First-principles data

compound  space group  theory  incompressibility [GPa]  measured
B2 CoGa  Pm-3m, #221  DFT-r2SCAN  186  -
orthorhombic YNi2CuZn2  Cmmm, #65  DFT-PBEsol  130  -
tetragonal LiYF4  P4/nbm, #125  DFT-r2SCAN  89  LiYF4 (I41/a): bulk modulus = 81 GPa (Voigt average of ultrasonic elastic constants)
tetragonal CaIr2P2  I4/mmm, #139  DFT-r2SCAN  165  -
tetragonal BaIr2B2  I4/mmm, #139  DFT-r2SCAN  110  -
orthorhombic ZnAlAsTe  Pmn21, #31  DFT-r2SCAN  61  -
rhombohedral Mg3Al4C4S  R-3m, #166  DFT-r2SCAN  131  -
Nd2NiO4  P42/ncm  r2SCAN+U  147  -
monoclinic BaLuYTiO6  Pc, #7  DFT-r2SCAN  160  -
cubic K3SbSe3  P213, #198  r2SCAN+rVV10  17  -
rhombohedral Ta3SiO6  R-3m, #166  DFT-r2SCAN  164  -
monoclinic Sb2O2ClF  Pc, #7  r2SCAN+rVV10  26  -
Li3Ti4O8  Cm  DFT-r2SCAN  150  -
monoclinic Ni4Si3P  Pm, #6  DFT-r2SCAN  175  -
Rb6In3As5  Cmce  r2SCAN+rVV10  22  -
Y2W3O12  P-1  DFT-r2SCAN  69  -
rhombohedral Pb3Lu2O6  R-3c, #167  DFT-r2SCAN  63  -
tetragonal Be2GeS4  P-42m, #111  DFT-r2SCAN  72  -
Sc2Rh4InAl  P4/mmm  DFT-PBEsol  175  -
orthorhombic LiMgPt  Cmcm, #63  DFT-PBEsol  83  -
monoclinic LaYIn2Bi4  Pm, #6  r2SCAN+rVV10  54  -
hexagonal WRe2N  P-6m2, #187  DFT-r2SCAN  395  -
cubic CoCu3Be4  Im-3m, #229  DFT-r2SCAN  160  -
monoclinic Ga3O4  P2/m, #10  DFT-r2SCAN  88  -